Simulation summary

PBEsol gives KAgCdS2 [P2/c] a theoretical width of the largest electronic gap close to E_F of 1.931 eV and a theoretical electronic gap between occupied and empty levels of 1.931 eV. In experiments on KAgCdS2 (alloy, P-3m1), the band gap is 1.92 eV (diffuse reflectance). PBEsol gives lithium at the copper position in NiCuAl2 [Fm-3m] (1/8 substitution) a ΔE_sub of 0.07 eV. PBEsol gives copper at the niobium position in NbO [Pm-3m] (1/12 substitution) an electronic density of states near the Fermi level (within about 0.4 eV) of 0.424 states/eV per atom. HSE12s gives the NbPt2Pd6(100) surface [C2/m] (11.1 Å thick film) (remark: doubtful: it includes the strain energy of another functional's geometry) a surface energy σ of 1.54 J m⁻². r2SCAN predicts that a neutral titanium-site vacancy (site 2 of 2) in ZrTi2VN4 [F222] (32-atom cell, chemical potentials of the pure elements) has a formation energy E_f of 2.84 eV. PBEsol gives MgRu2Al3 [P4/mmm] a bulk modulus K of 123 GPa. PET-OMat-S (machine-learned potential) predicts that LaZrPd2 [P4/mmm] has a bulk modulus K of 86 GPa. PBEsol predicts that the (100) surface of Hf2N2O [C2/m] (17.7 Å film) has a theoretical bandgap of 1.90 eV.